First-principles data

[r²SCAN] Ca3SrIrO6 [R-3c], random alloy: atomic volume = 13.3 A^3/atom
[r2SCAN+rVV10] In0.622Ga0.378As [F-43m], random alloy: atomic volume = 25.9 A^3/atom
[r²SCAN] WC-type NbN [P-6m2]: atomic volume = 10.9 A^3/atom [experiment: volume = 10.44 Å³/atom (diffraction)]
[r²SCAN] ZnS0.509Se0.491 [F-43m], random-alloy phase: atomic volume = 21.1 A^3/atom
[r²SCAN] α-Mg3N2: atomic volume = 12.2 A^3/atom
[r²SCAN] Ta0.267V0.733B [Cmcm], random-alloy phase: atomic volume = 9.7 A^3/atom
[r²SCAN] Nb0.733Zr0.267C [Fm-3m], random alloy: atomic volume = 11.7 A^3/atom
[r²SCAN] Ir0.746Ni0.254 [Fm-3m], random-alloy phase: atomic volume = 13.4 A^3/atom
[r2SCAN+rVV10] BaSrZn2 [R3m]: atomic volume = 36.3 A^3/atom
[r²SCAN] MgSiO3 ilmenite: atomic volume = 8.8 A^3/atom [experiment: volume = 8.75 Å³/atom (diffraction)]
[r²SCAN] Ag2.667Cu0.333PSe4 [Pmn2_1], random-alloy phase: atomic volume = 24.0 A^3/atom
[r2SCAN+rVV10] lecontite (NH4NaSO4·2H2O): atomic volume = 9.2 A^3/atom
[r2SCAN+rVV10] BiSb3Te6 [R-3m]: atomic volume = 33.4 A^3/atom
[r2SCAN+rVV10] La2Rh [P-3m1]: atomic volume = 32.9 A^3/atom
[r²SCAN] Ca3Al2P4 [C2/c]: atomic volume = 22.3 A^3/atom
[r²SCAN] BaGe0.125Si0.875O3 [P2_12_12_1], random-alloy phase: atomic volume = 16.2 A^3/atom
[r2SCAN+rVV10] Bi3O2S3 [I4/mmm]: atomic volume = 20.5 A^3/atom [experiment: volume = 20.31 Å³/atom (diffraction)]
[r²SCAN] pyrochlore Ca2Nb2O7: atomic volume = 12.9 A^3/atom [experiment: volume = 12.56 Å³/atom (diffraction)]
[r²SCAN] chalcopyrite AgInS2: atomic volume = 24.6 A^3/atom [experiment: volume = 24.16 Å³/atom (diffraction)]
[r²SCAN] shandite Co3In2S2: atomic volume = 15.9 A^3/atom [experiment: volume = 15.93 Å³/atom (diffraction)]
[r2SCAN+rVV10] SrPb2As2 [R-3m]: atomic volume = 30.0 A^3/atom
[r²SCAN] BaPtF6 [R-3m]: atomic volume = 14.7 A^3/atom
[r²SCAN] Al0.5Nb0.5B2 [P6/mmm], random-alloy phase: atomic volume = 8.9 A^3/atom
[r2SCAN+U] Rh0.5V1.5O3 [C2/c], random-alloy phase: atomic volume = 10.2 A^3/atom
[r²SCAN] Rh3Se8 [R-3]: atomic volume = 19.8 A^3/atom [experiment: volume = 19.54 Å³/atom (diffraction)]
[r2SCAN+U] Ba3Mo2O2(PO4)4 [P-1]: atomic volume = 14.6 A^3/atom
[r²SCAN] LuNiO3 [Imma]: atomic volume = 10.3 A^3/atom [experiment: LuNiO3 (P21/c): volume = 10.31 Å³/atom (diffraction)]
[r²SCAN] Cu2Cd0.75Zn0.25GeS4 [Pmn2_1], random-alloy phase: atomic volume = 19.5 A^3/atom
[r2SCAN+rVV10] SO3 [P21/c]: atomic volume = 12.7 A^3/atom [experiment: volume = 13.78 Å³/atom (diffraction)]
[r²SCAN] NaRhZrO4 [Imma]: atomic volume = 12.8 A^3/atom
[r²SCAN] Zn0.25Mg0.75SiN2 [Pna2_1], random-alloy phase: atomic volume = 10.5 A^3/atom
[r2SCAN+rVV10] Sn2(SO4)3 [P-1]: atomic volume = 13.2 A^3/atom